DFT results

According to HSE06, cubic HfMnPdRh [No. 216] (remark: without LO-TO splitting) has a highest Γ-point phonon frequency of 199 cm-1. At the r2SCAN+D3(BJ) level, rhombohedral perovskite KNbO<sub>3</sub> ((11-20)-plane biaxial strain: -2%) (remark: without LO-TO splitting) shows a highest Γ-point phonon frequency of 578 cm-1. Measurements on unstrained KNbO3 (R3m) find a highest zone-centre phonon of 600 cm⁻¹ (A1(TO) frequency). According to r2SCAN, tetragonal ordered Mg<sub>0.25</sub>Zn<sub>0.75</sub>O [No. 115] (remark: without LO-TO splitting) has a highest Γ-point phonon frequency of 615 cm-1. At the EAM (force field) level, tetragonal NiCu<sub>2</sub>Al [No. 139] (remark: doubtful: it relaxed to a cell whose proportions differ from the given one's by over 8%; without LO-TO splitting) shows a highest Γ-point phonon frequency of 304 cm-1. According to MACE-MPA-0 (machine-learned potential), orthorhombic Ga<sub>2</sub>NSb [No. 26] (remark: doubtful: it relaxed to a cell whose proportions differ from the given one's by over 8%; without LO-TO splitting) has a highest Γ-point phonon frequency of 368 cm-1. At the PBEsol level, CF-type CaAl<sub>2</sub>O<sub>4</sub> (remark: without LO-TO splitting) shows a highest Γ-point phonon frequency of 769 cm-1. According to PBEsol, tetragonal LuB<sub>2</sub>C<sub>2</sub> [No. 140] (remark: without LO-TO splitting) has a highest Γ-point phonon frequency of 1388 cm-1. According to PBEsol, trigonal SrMn<sub>2</sub>As<sub>2</sub> [No. 164] (remark: not the ground state; without LO-TO splitting) has a highest Γ-point phonon frequency of 287 cm-1. At the SG4 level, tetragonal Ca<sub>3</sub>AlN<sub>3</sub> [No. 123] (remark: without LO-TO splitting) shows a highest Γ-point phonon frequency of 947 cm-1. At the HSE06 level, tetragonal V<sub>4</sub>CrFe [No. 123] ((001) plane strained biaxially by +2%, remaining dimensions unchanged) (remark: without LO-TO splitting) shows a highest Γ-point phonon frequency of 357 cm-1. According to MACE-MPA-0 (machine-learned potential), Ta2Ru2CN3 [Pmm2] (remark: without LO-TO splitting) has a highest Γ-point phonon frequency of 410 cm-1. At the MACE-MPA-0 (machine-learned potential) level, cubic NbMn<sub>4</sub>Mg [No. 216] (remark: without LO-TO splitting) shows a highest Γ-point phonon frequency of 245 cm-1. At the r2SCAN level, AlAs (under uniaxial strain of -1.5% in the [110] direction) (remark: without LO-TO splitting) shows a highest Γ-point phonon frequency of 362 cm-1. Experimentally, unstrained AlAs (zinc blende, F-43m) has a highest zone-centre phonon of 363 cm⁻¹ (Raman). According to HSEsol, MgTi<sub>2</sub>O<sub>4</sub> spinel [No. 227] (under uniaxial strain of +2% in the [001] direction) (remark: without LO-TO splitting) has a highest Γ-point phonon frequency of 652 cm-1. According to HSE06, rhombohedral NiSnF<sub>6</sub> [No. 148] (under uniaxial strain of -1% in the [0001] direction) (remark: without LO-TO splitting) has a highest Γ-point phonon frequency of 637 cm-1. At the EAM (force field) level, tetragonal Pt<sub>5</sub>Au [No. 123] ((001)-plane biaxial strain: +2.4%) (remark: without LO-TO splitting) shows a highest Γ-point phonon frequency of 145 cm-1. At the r2SCAN level, tetragonal Y<sub>3</sub>Rh<sub>2</sub>Ag [No. 123] ((001) plane strained biaxially by +1.5%, remaining dimensions unchanged) (remark: without LO-TO splitting) shows a highest Γ-point phonon frequency of 189 cm-1. According to PET-OMat-S (machine-learned potential), cubic Zr<sub>2</sub>CrAu [No. 225] (remark: without LO-TO splitting) has a highest Γ-point phonon frequency of 178 cm-1. At the PBEsol level, tetragonal Ti<sub>5</sub>Ru<sub>4</sub>Al [No. 123] (remark: without LO-TO splitting) shows a highest Γ-point phonon frequency of 366 cm-1. According to r2SCAN+D3(BJ), α-MgCl2 [R-3m] (+1.8% shear strain between [1-100] and [11-20]) (remark: without LO-TO splitting) has a highest Γ-point phonon frequency of 351 cm-1. According to Stillinger-Weber (force field), trigonal Cd<sub>2</sub>HgZn<sub>3</sub>S<sub>6</sub> [No. 156] (remark: without LO-TO splitting) has a highest Γ-point phonon frequency of 450 cm-1. At the r2SCAN+rVV10 level, monoclinic VTi<sub>2</sub>Se<sub>4</sub>Te<sub>2</sub> [No. 12] (remark: without LO-TO splitting) shows a highest Γ-point phonon frequency of 292 cm-1. At the PBEsol level, orthorhombic ScGe<sub>2</sub> [No. 63] ((001)-plane biaxial strain: -1%) (remark: without LO-TO splitting) shows a highest Γ-point phonon frequency of 284 cm-1. According to PBEsol, trigonal Pb<sub>2</sub>SnSSe<sub>2</sub> [No. 164] (remark: without LO-TO splitting) has a highest Γ-point phonon frequency of 202 cm-1.